{"compound": "half-Heusler NiMnSb", "space_group": "F-43m", "expt.": "ordered moment = 3.85 μB (half-Heusler, for Mn, spin moment only, XMCD sum rules)", "method": "DFT (r2SCAN)", "density of states within about 0.4 eV of the Fermi level [states/eV per atom]": 0.288, "spin polarisation near the Fermi level [%]": 55.85, "largest spin moment on one atom [μB]": 3.948}
{"compound": "NiPt", "space_group": "R-3m", "expt.": "Ni0.5Pt0.5 (alloy, Fm-3m): ordered moment = 0.28 μB (for Ni, magnetic diffuse neutron scattering)", "method": "DFT-LDA", "density of states within about 0.4 eV of the Fermi level [states/eV per atom]": 1.453, "spin polarisation near the Fermi level [%]": -43.19, "largest spin moment on one atom [μB]": 0.701}
{"compound": "Ti4Ge3Si5", "space_group": "C2", "system": "Sb substituting for Ge (site 2 of 3), 1 in 9", "method": "DFT-LDA", "density of states within about 0.4 eV of the Fermi level [states/eV per atom]": 0.354}
{"compound": "Ti4AlSi3", "space_group": "I4/mmm", "method": "revPBE", "density of states within about 0.4 eV of the Fermi level [states/eV per atom]": 0.635}
{"compound": "L12 Pt3Ni", "space_group": "Pm-3m", "system": "neutral Pt-on-Ni antisite (Pt_{Ni}), 32-atom cell", "method": "DFT (r2SCAN)", "density of states within about 0.4 eV of the Fermi level [states/eV per atom]": 1.222, "spin polarisation near the Fermi level [%]": -7.60, "largest spin moment on one atom [μB]": 1.123}
{"compound": "TaNbW2C4", "space_group": "P3m1", "system": "Sb-on-Nb substitution (Sb_{Nb}), 1 in 4", "method": "DFT (PBEsol)", "density of states within about 0.4 eV of the Fermi level [states/eV per atom]": 0.391}
{"compound": "BaTi2As2O", "space_group": "P4/mmm", "system": "N-on-O substitution (N_{O}), 1 in 4", "method": "BLYP", "density of states within about 0.4 eV of the Fermi level [states/eV per atom]": 0.588}
{"compound": "Hf2CN", "space_group": "P-3m1", "system": "neutral C-on-N antisite (C_{N}), 36-atom cell", "method": "DFT-LDA", "density of states within about 0.4 eV of the Fermi level [states/eV per atom]": 0.300}
{"compound": "WTiIr2O8", "space_group": "Immm", "system": "neutral O vacancy defect (Vac_{O}) (next to 2 Ir and 1 W), 24-atom cell", "method": "DFT (r2SCAN)", "density of states within about 0.4 eV of the Fermi level [states/eV per atom]": 0.261}
{"compound": "B2 YIn", "method": "DFT (PBEsol)", "density of states within about 0.4 eV of the Fermi level [states/eV per atom]": 0.582, "shear modulus (Hill average) [GPa]": 23.55, "Young's modulus (Hill average) [GPa]": 62.91, "elastic constant C11 [GPa]": 72.52, "elastic constant C12 [GPa]": 59.48, "elastic constant C44 [GPa]": 51.34}
{"compound": "WMoRu6", "space_group": "P-6m2", "method": "LAK", "density of states within about 0.4 eV of the Fermi level [states/eV per atom]": 0.967}
{"compound": "full-Heusler TiRu2Al", "system": "neutral Ti-on-Ru antisite (Ti_{Ru}), 32-atom cell", "method": "AM05", "remark": "doubtful", "density of states within about 0.4 eV of the Fermi level [states/eV per atom]": 0.610}
{"compound": "SnSiGe2", "space_group": "R3m", "method": "DFT-LDA", "density of states within about 0.4 eV of the Fermi level [states/eV per atom]": 0.087}
{"compound": "Pt5ZnP", "space_group": "P4/mmm", "system": "Se-on-P substitution (Se_{P}), 1 in 4", "method": "DFT (PBE)", "density of states within about 0.4 eV of the Fermi level [states/eV per atom]": 0.383}
{"compound": "LiOsO3 (lithium osmate)", "space_group": "R-3c", "method": "AM05", "density of states within about 0.4 eV of the Fermi level [states/eV per atom]": 0.542}
{"compound": "Na2Al2SiGe", "space_group": "P4mm", "system": "Zr substituting for Na (next to 4 Al, 4 Ge, 4 Na and 1 Si), 1 in 8", "method": "DFT (PBE)", "density of states within about 0.4 eV of the Fermi level [states/eV per atom]": 0.319}
{"compound": "β-nickel hydride", "system": "neutral H vacancy defect (Vac_{H}), 32-atom cell", "method": "DFT (PBEsol)", "density of states within about 0.4 eV of the Fermi level [states/eV per atom]": 0.539}
{"compound": "CoCu5", "space_group": "P-3m1", "method": "DFT-LDA", "density of states within about 0.4 eV of the Fermi level [states/eV per atom]": 0.547, "spin polarisation near the Fermi level [%]": -35.01, "largest spin moment on one atom [μB]": 1.271}
{"compound": "SnPb2CGe2", "space_group": "P3m1", "method": "DFT (PBE)", "density of states within about 0.4 eV of the Fermi level [states/eV per atom]": 0.241}
{"compound": "C15 ScAl2", "system": "Hf-on-Sc substitution (Hf_{Sc}), 6.25% Hf", "method": "r2SCAN+D3(BJ)", "remark": "doubtful", "density of states within about 0.4 eV of the Fermi level [states/eV per atom]": 0.479}
{"compound": "Ag9In2Sn", "space_group": "P2/m", "system": "Li-on-Ag substitution (Li_{Ag}) (site 4 of 4), 1 in 18", "method": "DFT (PBE)", "density of states within about 0.4 eV of the Fermi level [states/eV per atom]": 0.282}
{"compound": "ZrNb3C4", "space_group": "R-3m", "system": "neutral B in an interstitial position (B_{i}), 32-atom cell", "method": "DFT (PBEsol)", "density of states within about 0.4 eV of the Fermi level [states/eV per atom]": 0.317}
{"compound": "NbSiC2", "space_group": "P63mc", "method": "DFT (r2SCAN)", "density of states within about 0.4 eV of the Fermi level [states/eV per atom]": 0.376}
{"compound": "rock salt hafnium nitride", "space_group": "Fm-3m", "system": "neutral Hf vacancy defect (Vac_{Hf}), 32-atom cell", "method": "DFT-LDA", "density of states within about 0.4 eV of the Fermi level [states/eV per atom]": 0.279}